Computed values

| Crystal | Space group | System | Method | Remark | Ionization energy [eV] | lab value |
|---|---|---|---|---|---|---|
| ordered Hf0.5Ti0.5SiO4 (001) | Immm | 9.6 Å thin film | HSE06 | - | 8.00 | - |
| pyrite-type FeTe2 (001) | - | 15.4 Å thin film | r2SCAN+rVV10 | - | 4.95 | - |
| ZrS2 | R-3m | free-standing 2D crystal, 1L | LDA | - | 6.49 | ZrS2 (P-3m1): ionisation energy = 6.9 eV (single crystal, (001) face, photoemission threshold) |
| BeZnSe2 | Pmn21 | (110) surface, 10.2 Å film | HSEsol | - | 5.93 | - |
| Sn3GeSi2 (010) | Cm | 6.4 Å film with H-terminated surfaces | r²SCAN | - | 4.79 | - |
| ordered ScAs0.5Sb0.5 (11-20) | R-3m | 3.9 Å thin film | r²SCAN | - | 4.85 | - |
| 15R-ZnS (11-20) | - | 3.8 Å thin film | GGA-PBEsol | - | 6.14 | ZnS (phase not stated): ionisation energy = 7.6 eV |
| NbTlOBr4 | C2 | free-standing 2D crystal, thickness of 2 layers | SCAN+rVV10 | - | 6.93 | - |
| CoSrAsO6 (11-20) | P312 | 7.3 Å thin film | r2SCAN+rVV10 | - | 7.11 | - |
| PtSnVS6 | Cm | free-standing 2D crystal, 1L | GGA-PBEsol | doubtful | 6.03 | - |
| CuYS2 (001) | P212121 | 18.5 Å thin film | r²SCAN | - | 5.62 | - |
| CsAsF4 (100) | C2 | 7.6 Å thin film | r2SCAN-L | - | 6.80 | - |